InVO4-V ((100) in-plane biaxial strain of -1.5%) was studied in HSE12s, where its calculated Eg^dir equals 3.435 eV.
Within HSE06, SrPbS2 (space group P4/mmm) is found to have a calculated Eg^dir of 1.282 eV.
Within TASK, ordered Ga0.4Al0.6P (space group R3m) is found to have a calculated Eg^dir of 2.977 eV.
HfSnS4 (space group P3m1) ((0001) in-plane biaxial strain of +1.5%) was studied in HSE06+D3(BJ), where its calculated Eg^dir equals 2.708 eV.
Within HSE06, SiO2 (space group I41/amd) is found to have a calculated Eg^dir of 9.156 eV. When SiO2 (P42/mnm) is measured, the optical gap is 8.75 eV (single crystal, 290 K, optical absorption threshold).
MgCd2ZnS4 (space group Pmm2) was studied in LDA, where its calculated Eg^dir equals 1.481 eV.
Within HSE06, Ga3BiSeTe5 (space group Cm) (in the BiSb3SeTe5 lattice) is found to have a calculated Eg^dir of 0.466 eV.
FeRu3Ga12 (space group Amm2) (+3.6% biaxial strain in (001), no Poisson relaxation) was studied in evGW0@r2SCAN, where its calculated Eg^dir equals 0.456 eV.